Calculated properties

Tl2Cu2SnS4 (space group Ibam, #72) (on the r2SCAN structure) was studied in DD-r2SCANH (remark: without spin–orbit coupling, which may invert its bands), where its calculated Eg equals 1.04 eV. In the lab, it shows a band gap of 1.4 eV (powder).

Within PBE0, NaCeP2Se6 (space group P21/c) (on the r2SCAN+rVV10 structure) is found to have a calculated min. direct gap of 3.60 eV.

nickelphosphide (trinickel phosphide) was studied in AM05, where its magnetic moment equals 0.00 μB per atom.

Within rev-vdW-DF2, perovskite potassium trifluoromagnesate is found to have a heat of formation of -3.44 eV atom⁻¹.

Mn15Si26 (space group I-42d) was studied in r2SCAN+D3, where its heat of formation equals -0.31 eV atom⁻¹.

Within rev-vdW-DF2, Ni2MnGa (space group Fm-3m) is found to have a volume per atom of 12.0 A^3/atom.

Within G0W0@PBE, Sr2Bi2O5 (space group Pnma, #62) (on the r2SCAN structure) is found to have a calculated min. direct gap of 3.81 eV.

δ-caesium lead iodide was studied in B3LYP, where its volume per atom equals 51.6 A^3/atom. As measured, CsPbI3 (Pnma) has a volume of 47.46 Å³/atom (295 K, diffraction).